DFT results

compound; space group; system; lab value; theory; remark; result
B1 CdS; -; -; CdS (F-43m): highest zone-centre phonon 246 cm⁻¹ (film, 4.1 nm, 100 K, in situ resonant Raman); WC; without LO-TO splitting; highest Γ-point phonon frequency 145 cm^-1
SrLa₂Co₂O₇; Cm, monoclinic; -; -; r²SCAN; -; net magnetization 0.36 Bohr magnetons per atom
NiCuAl₂; P3m1, trigonal; -; -; PBEsol; without LO-TO splitting; highest Γ-point phonon frequency 365 cm^-1
Ga2YBN4; P3m1; -; -; r2SCAN+rVV10; -; hole effective mass (harmonic mean over directions) 1.528 m_e
In₆P₂As₃Sb; P3m1, trigonal; +3% biaxial strain parallel to (0001); -; PET-OMAD-S (machine-learned potential); -; mean atomic volume 23.2 Å3/atom
AgAu3S8; Amm2; -; -; AM05; -; mean density of states in a window of roughly ±0.4 eV centred on EF 0.321 states/eV per atom
MgAs2O6; Cmmm; -; -; PBEsol; -; "crystal density 5.099 g/cm³; mean nearest-neighbour (NN) spacing 1.819 Å; unit cell dimension a 6.153 Å; unit-cell parameter b 6.540 Å; lattice constant c 8.745 Å"
CuSiN2; I-42d; at 2.5 GPa; -; PBE; doubtful; "mean density of states in a window of roughly ±0.2 eV centred on EF 0.437 states/eV per atom; spin polarization near EF -32.54 %"
Mg₃Ag₂Se₄; P4̄3m, cubic; -; -; LAK; -; mean atomic volume 26.3 Å3/atom
Ti₂TaVSi₄; Pmmm, orthorhombic; -; -; PBEsol; -; mean density of states in a window of roughly ±0.2 eV centred on EF 0.540 states/eV per atom
MgSnS3; P1; on the lattice of MgTiS3; -; HSE06; -; calculated min. direct gap 2.143 eV
ScInN₂; P1̄, triclinic; -; -; PBE; -; "crystal density 6.331 g/cm³; mean nearest-neighbour (NN) spacing 2.273 Å; unit cell dimension a 5.670 Å; unit-cell parameter b 6.518 Å; lattice constant c 6.527 Å"
BeCdZnSe₃; P3m1, trigonal; -; -; MACE-MPA-0 (machine-learned potential); -; mean atomic volume 23.5 Å3/atom
BiIn₂GaO₆; R3, rhombohedral; -; -; MACE-MPA-0 (machine-learned potential); without LO-TO splitting; highest Γ-point phonon frequency 560 cm^-1
TiGeSi; P2, monoclinic; pressure: 8 GPa; -; RPBE; doubtful; mean density of states in a window of roughly ±0.4 eV centred on EF 0.348 states/eV per atom
anti-litharge CuI; -; ε_[110] = +1%, uniaxial; unstrained CuI (F-43m): highest zone-centre phonon 126 cm⁻¹ (300 K, inelastic neutron scattering); PET-OMAD-S+D3(BJ) (machine-learned potential); without LO-TO splitting; highest Γ-point phonon frequency 176 cm^-1
InGaN₂; P3m1, trigonal; pressure: 4 GPa; -; PET-MAD-S 1.6 (machine-learned potential); -; lowest ω_opt(Γ) (< 0 if imaginary) 109.5 cm^-1
ReO3-type WO₃; -; -; WO3 (phase not stated): band gap 2.8 eV (orthorhombic); GW (G0W0 from PBEsol); -; calculated band-gap energy 1.07 eV
Mg₂CdZnO₄; Pm, monoclinic; +1.12% shear deformation between [001] and [010]; -; r²SCAN; -; "mean nearest-neighbour (NN) spacing 1.993 Å; shortest Zn–neighbor distance in the first coordination shell 1.941 Å; distance from zinc to the furthest atom in its first coordination sphere 1.993 Å"
YScInN₃; Imm2, orthorhombic; -; -; PBE; doubtful: it includes the strain energy of another functional's geometry; formation energy per atom -1.26 eV/atom
B2NP; P-6m2; -; -; LDA; -; formation energy per atom 0.07 eV/atom
B6P5N; Cm; +3% shear strain between [100] and [010]; -; LDA; -; calculated band-gap energy 1.06 eV
Ti₂O₃; P3̄1c, trigonal; -; Ti2O3 (R-3c): volume 10.53 Å³/atom (diffraction); PET-OMat-S (machine-learned potential); -; mean atomic volume 11.0 Å3/atom
wurtzite ZnO; P63mc; +3.6% shear strain between [1-100] and [0001]; unstrained ZnO (P63mc): band gap 3.44 eV; PBE0@PBE; -; calculated min. direct gap 3.137 eV